DFT results

At the r²SCAN level, tetragonal Pb5C2Ge3 (I-4m2) shows a DOS near EF (about ±0.2 eV) of 0.164 states/eV per atom.

At the revPBE level, monoclinic GeSiO4 (Cc) (+1.6% biaxial strain in the (001) plane) (remark: doubtful) shows a directional harmonic mean hole mass ⟨1/mh*⟩⁻¹ of 3.443 m0.

At the r²SCAN level, Na2Mn2Ag3O6 (P-31m) shows a maximum spin magnetic moment on a single atom of 3.570 μ_B.

When MoSi2 (I4/mmm) is measured, a = 3.2, c = 7.88 Å (tetragonal) and the density is 6.24 g/cm³ (C11, tetragonal, X-ray). At the GGA-PBE level, alpha-MoSi2 shows an a of 3.217 Å, a c of 7.874 Å, a crystal density of 6.199 g/cm³, a mean nearest-neighbour distance of 2.605 Å, a shortest center-to-vertex distance in the Mo coordination polyhedron of 2.620 Å and a maximum first-shell bond length around molybdenum of 2.638 Å.

Experimentally, unstrained SnSe (orthorhombic GeS type, Pnma) has a band gap of 0.9 eV. At the GGA-PBEsol level, rock-salt SnSe (Fm-3m) (+2% biaxial strain in the (001) plane) shows a computed bandgap of 0.00 eV.

At the PET-OMAD-S (machine-learned potential) level, rhombohedral HgIn (R-3m) (-1.5% biaxial strain in the (0001) plane) shows an energy difference ΔE with respect to the unstrained lattice of 1.545 meV atom⁻¹ and an average in-plane stress (tensile positive) of -0.722 GPa.

According to LDA, trigonal Pb5HgS3Te3 (P3m1) has a formation energy per atom of -0.24 eV atom⁻¹.

According to GGA-PBE, tetragonal Mn2AuZn (P4/mmm) (+2.25% uniaxial strain along [110]) (remark: not the ground state) has an atomic volume of 15.5 Å³/atom.

At the Stillinger-Weber (force field) level, monoclinic Hg4SSe2Te (Pm) shows a Hill-averaged shear modulus GH of 18.06 GPa and a Young's modulus E in the Hill approximation of 48.57 GPa.

At the GGA-PBEsol level, monoclinic MgSe2O5 (C2/c) (+2.4% uniaxial strain along [001]) shows an atomic volume of 13.4 Å³/atom.

According to LDA, tetragonal MgPbO2 (P4mm) has a computed minimum direct band gap of 2.366 eV.

According to PET-OMat-S (machine-learned potential), rhombohedral Ge5S2Se2Te (R-3m) has a softest optical mode frequency at q = 0 (negative if unstable) of -122.4 1/cm.

At the GGA-PBEsol level, monoclinic PtNiGeSi (Pm) shows a DOS near EF (about ±0.2 eV) of 0.356 states/eV per atom.

According to GGA-PBE, LaAgO2 (R-3m) (remark: doubtful) has a directional harmonic mean hole mass ⟨1/mh*⟩⁻¹ of 2.304 m0.

According to LDA, a two-dimensional crystal of Ti2SSe3 (on the lattice of Sn2SSe3) has a conduction band minimum below the vacuum level of 5.55 eV.

According to PBE+D3(BJ), CrS3 (Ama2) has an atomic volume of 22.9 Å³/atom.

When NbS2 (phase not stated) is measured, the formation enthalpy is -356 kJ/mol (298.15 K). According to GGA-PBEsol, NbS2 (I41/a) has a formation energy per atom of -0.96 eV atom⁻¹.

According to EAM (force field), Ti2CoCu (P4/mmm) has an atomic volume of 14.4 Å³/atom.

At the SevenNet-0 (machine-learned potential) level, hexagonal LaZn5 (P6/mmm) (-1.6% biaxial strain in the (0001) plane) shows an energy difference ΔE with respect to the unstrained lattice of 2.846 meV atom⁻¹ and an average in-plane stress (tensile positive) of -1.569 GPa.

At the SCAN level, orthorhombic IF3 (Cmc21) shows an electron band mass of 2.73 m0.

According to r²SCAN, orthorhombic RuPtCu2Al8 (C222) (-2.25% biaxial strain in the (001) plane, other dimensions held) has a DOS near EF (about ±0.4 eV) of 0.373 states/eV per atom, an energy difference ΔE with respect to the unstrained lattice of 15.16 meV atom⁻¹ and an average in-plane stress (tensile positive) of -7.596 GPa.

Experimentally, InP (F-43m) has a bulk modulus of 71 GPa (from measured elastic constants). According to GGA-PBE, zinc-blende InP (F-43m) has an incompressibility of 59 GPa.

According to GGA-PBEsol, tetragonal Cu2InAlTe4 (I-4) (+2.4% uniaxial strain along [110], other dimensions held) has an electron band mass of 0.06 m0.

At the SevenNet-l3i5 (machine-learned potential) level, rhombohedral Y3InN4 (R-3m) (-1.6% uniaxial strain along [0001]) shows an energy difference ΔE with respect to the unstrained lattice of 2.783 meV atom⁻¹ and a uniaxial tensile stress (negative in compression) of -3.879 GPa.